Computed values

Q: What does r²SCAN give for cobalt orthosilicate in Pnma?
A: The formation energy is -1.92 eV atom⁻¹.
As measured, it has a formation enthalpy of -353 kcal/mol, or -2.19 eV/atom (single crystal, 298 K).

Task: estimate the HSE06 result for Nb3Ir in Pm-3n.
Answer: formation energy -0.56 eV atom⁻¹

Q: What does LDA give for omeiite (OsAs2)?
A: The formation energy is -0.25 eV atom⁻¹.

Task: estimate the OFR2 result for CdI2-type hafnium ditelluride.
Answer: formation energy -0.90 eV atom⁻¹

Q: What does r²SCAN give for YbAl2 in Fd-3m?
A: The formation energy is -0.49 eV atom⁻¹.

Q: What does revPBE give for layered lithium cobalt oxide?
A: The formation energy is -1.34 eV atom⁻¹.
Experimentally, it has a formation enthalpy of -678.1 kJ/mol, or -1.757 eV/atom (powder, 298 K, high-temperature oxide melt drop solution calorimetry).

Task: estimate the SCAN result for RuSe2 in Pa-3.
Answer: formation energy -0.51 eV atom⁻¹
Measurements on RuSe2 (Pa-3) find a formation enthalpy of -160 kJ/mol (at 298 K, from decomposition pressures).

Task: estimate the r²SCAN result for sodium indate in R-3m.
Answer: formation energy -1.87 eV atom⁻¹

Task: estimate the HSE06 result for 3R-cuprous chromite.
Answer: formation energy -1.72 eV atom⁻¹
Measurements on CuCrO2 (R-3m) find a formation enthalpy of -670.8 kJ/mol (delafossite 3R, powder, 298 K, third-law analysis of literature emf data with measured heat capacity).

Q: What does B3LYP give for X2 phase yttrium orthosilicate?
A: The formation energy is -3.70 eV atom⁻¹.
In experiments on it, the formation enthalpy is -2868 kJ/mol (high-temperature drop solution calorimetry).

Q: What does r²SCAN give for scheelite-type calcium tungstate?
A: The formation energy is -2.88 eV atom⁻¹.
As measured, it has a formation enthalpy of -381.5 kcal/mol (298 K, hydrogen reduction equilibrium).

Q: What does PBEsol give for NaCl-type barium sulfide?
A: The formation energy is -2.15 eV atom⁻¹.
When it is measured, the formation enthalpy is -465 kJ/mol, or -2.41 eV/atom (293 K).